Calculated properties

Within PET-OMat-S (machine-learned potential), triclinic Os2As2TeSe (P-1, No. 2) is found to have a bulk modulus of 131 GPa. BaScIrO6 (P312) was studied in PBEsol+SOC, where its magnetic moment equals 0.1 μB/atom. monoclinic Ba2SbTaO6 (C2/m, No. 12) was studied in vdW-DF3-opt1 (remark: doubtful), where its hole mass (harmonic mean over directions) equals 0.342 m_e. TiWMn4 (F-43m) was studied in LDA, where its density of states within about 0.2 eV of the Fermi level equals 1.622 states/eV per atom. hexagonal CoNi3 (P63/mmc, No. 194) (biaxially strained by -2.4% in the (0001) plane) was studied in r²SCAN, where its density of states within about 0.2 eV of the Fermi level equals 1.146 states/eV per atom, its spin polarisation near the Fermi level equals -76.27 %, its largest spin moment on one atom equals 2.056 μB, its energy relative to the unstrained cell equals 18.94 meV/atom and its mean in-plane stress, positive in tension equals -12.82 GPa. Experiment gives unstrained CoNi3 (Fm-3m) an ordered moment of 1.9 μB (for Co, neutron diffraction). monoclinic Pt3NiCo4 (Cm, No. 8) was studied in GGA-PBEsol, where its calculated band gap equals 0.0 eV. BaSrCa4P2As2 (I4mm) was studied in r²SCAN, where its volume equals 35 Å³/atom. tetragonal SnAu2Sb (P4/mmm, No. 123) (uniaxially strained by -0.8% along [110]) was studied in r²SCAN, where its calculated band gap equals 0.0 eV. monoclinic ZnAu (P21/m, No. 11) was studied in HISS, where its density of states within about 0.2 eV of the Fermi level equals 0.189 states/eV per atom. Within r2SCAN+D3(BJ), hexagonal MgBaNH (P63mc, No. 186) is found to have a volume of 18 Å³/atom. Within mBEEF, TiWMn (I4mm) is found to have a volume of 14 Å³/atom. Within r²SCAN, cubic In3S4 (Fd-3m, No. 227) is found to have a lattice constant a of 11.05 Å, a density of 4.654 g/cm³, a mean distance to the nearest neighbour of 2.588 Å and a shortest distance from In to another atom of 2.554 Å. Experiment gives In3S4 (Fd-3m) a = 10.724 Å (diffraction). Within r²SCAN, monoclinic V2Mn2Se3S3 (Pm, No. 6) (using the Co2V2Se3S3 cell parameters) is found to have a magnetic moment of 1.1 μB/atom. Within r²SCAN, orthorhombic V2TaC2 (Immm, No. 71) (using the ZrV2C2 cell parameters) is found to have a mean distance to the nearest neighbour of 2.073 Å and a mean distance from the Ta site to its 4 nearest neighbours of 2.246 Å. triclinic AuAgSrSiTe3Se (P1, No. 1) was studied in evGW@r2SCAN, where its calculated smallest direct gap equals 1.615 eV. beta-MoGe2 (I4/mmm, No. 139) was studied in OFR2, where its formation energy equals -0.1 eV/atom.